Compound	Space group	Case	Functional	Remark	Calculated largest spacing between adjacent energy levels near the Fermi level [eV]	Calculated energy separation between the highest filled and lowest empty states [eV]	experiment
wolframite-type InVO4	P2/c	Cd substituting for V, 1 in 4	TASK	-	1.572	0.000	-
4H-ZnS	P63mc	-	hybrid DFT (HSE06)	-	3.435	3.435	band gap 3.85 eV (4H)
alpha-CuGaO2	-	-	evGW@r²SCAN	-	2.778	2.778	band gap 2.55 eV (powder, optical absorption)
zinc-blende CdS	F-43m	Te substituting for Cd, 1 in 16	hybrid DFT (HSE06)	-	1.554	1.554	undoped CdS (zincblende, F-43m): band gap 2.4 eV (300 K, direct)
CdSnPSb	P1	-	hybrid DFT (HSE06)	-	0.635	0.635	-
TlC4O2F2	P-1	-	hybrid DFT (HSE06)	doubtful: it relaxed to a cell whose proportions differ from the given one's by over 8%	4.460	4.460	-
VCoGe	F-43m	-	BEEF-vdW	-	0.690	0.690	-
AlAs2Ga3P2	Cmm2, No. 35	neutral Al-on-As antisite defect, 32-atom cell	DFT (PBEsol)	doubtful: the moment doesn't fit the electron count, so bands are partly filled on this k-mesh	0.256	0.000	-